First-principles data

r2SCAN meta-GGA run on LaRhP [P6₃/mmc], (112̄0) slab, thickness t = 6.1 Å finished: computed electronic band gap = 0.00 eV; vs experiment: bulk LaRhP (phase not stated): band gap = 0 eV (a metal, no gap)
HSEsol run on Ti2MoGe2Si4, (001) film, about 13 Å thick (on the ordered crystal's own axes) finished: computed electronic band gap = 0.00 eV
GGA-PBEsol run on VCr [Cmmm], (010) slab, thickness t = 4.1 Å finished: computed electronic band gap = 0.00 eV
HSE03+SOC run on Nb₂Co₃Sn, slab cut parallel to the (101̄0) plane, ~9 Å thick, indexed on the ordered crystal's axes, outermost Co replaced by Rh finished: computed electronic band gap = 0.00 eV
r2SCAN+SOC run on Sc3Ru3Ge2Si [P-62m], (10-10) surface, 12.0 Å film finished: computed electronic band gap = 0.00 eV
HSE06 hybrid DFT run on VPt [P4/mmm], (101) surface, 15.4 Å film finished: computed electronic band gap = 0.00 eV
r2SCAN+D3(BJ) run on AlIn₃Se₄ [Cm] finished: computed electronic band gap = 1.16 eV
HISS run on copper germanide (Cu₃Ge) [I4/mmm], (100) slab, thickness t = 14.7 Å finished: computed electronic band gap = 0.00 eV
HSE06 hybrid DFT run on CsGeBiBr₆ [P312] finished: computed electronic band gap = 3.50 eV
r2SCAN+SOC run on copper germanium sulfide (Cu₂GeS₃) [Imm2], (100) slab, thickness t = 3.7 Å finished: computed electronic band gap = 1.05 eV; vs experiment: bulk Cu2GeS3 (Cc): band gap = 1.59 eV (exciton photoluminescence)
DFT-LDA run on silver(II) fluoride (AgF₂) [I4/mcm], (101) slab, thickness t = 11.1 Å finished: computed electronic band gap = 0.00 eV; vs experiment: bulk AgF2 (alpha-AgF2, Pbca): band gap = 2.2 eV (ceramic, spectroscopic ellipsometry)
B3PW91 run on tungsten sulfoselenide (WSeS) [Cm] finished: computed electronic band gap = 1.98 eV; vs experiment: WSeS (P3m1): optical gap = 1.89 eV (film, 1 layer, 4 K, reflectance contrast and photoluminescence)